normal spinel MgAl₂O₄ was studied in r2SCAN+rVV10, where its energy of formation equals -3.30 eV/atom. Measurements on it find a formation enthalpy of -2299.9 kJ/mol (298 K).
Within DD-r2SCANH with spin-orbit coupling, double perovskite Sr₂CdTeO₆ is found to have a calculated band gap of 4.82 eV. Experiment gives Sr2CdTeO6 (P21/c) a band gap of 3.8 eV (powder, diffuse reflectance).
The (10-14) surface of ZnInSbTe in R3m was studied in r2SCAN+rVV10, where its surface energy equals 0.59 J/m2.
Within HSE06, orthorhombic PbCrO(BO₃) in Pnma is found to have a largest atomic moment of 2.41 μB, a magnetisation of 0.00 T and a lead of parallel spins over the best other order of -3 meV per magnetic atom.
tetragonal CdBeSi₂N₄ in I4̄ was studied in AFQMC on the volume (with the RPA's size correction), where its bulk modulus by AFQMC equals 208 GPa, its volume by AFQMC equals 10.12 Å³ per atom and its correction by AFQMC to the volume equals 0.2 %.
Within r²SCAN, orthorhombic BaSiN₂ in Cmce is found to have an energy of formation of -1.37 eV/atom.
half-Heusler LiZnAs was studied in derived from r2SCAN and from the RPA on the volume (on r2SCAN's orbitals), where its shrinkage by the RPA equals -1.3 %.
Within optB86b-vdW, BaCu6As2 in P4/mmm is found to have an energy of formation of -0.29 eV/atom.
Within r²SCAN, orthorhombic FeCoB in Fmmm is found to have a density of 7.87 g/cm³, an energy above competing phases of 45 meV/atom, a cohesive energy of 5.41 eV/atom and a states at Fermi level of 0.51 per eV per atom.
Within HSE06, brucite Mg(OH)2 in P-3m1 is found to have a calculated least direct gap of 6.23 eV.
Within diffusion Monte Carlo on cohesion (with LDA's fixed nodes), chalcopyrite MgSiP₂ in I4̄2d is found to have a cohesive energy by diffusion Monte Carlo of 3.776 eV per atom.
monoclinic LiAs in P2₁/c was studied in HSE06, where its calculated least direct gap equals 1.24 eV.
Within r²SCAN, CsAlO2 in Fd-3m is found to have a calculated band gap of 5.36 eV.
orthorhombic Sr₃Ni₂O₅ in Immm was studied in r²SCAN, where its energy of formation equals -2.24 eV/atom.
HgTeO3 in P-1 was studied in r²SCAN, where its shear modulus equals 17 GPa and its Young's modulus equals 42 GPa.
hexagonal BaAlO(BO₃) in P6̄ was studied in r2SCAN+rVV10, where its volume equals 12.3 Å³/atom.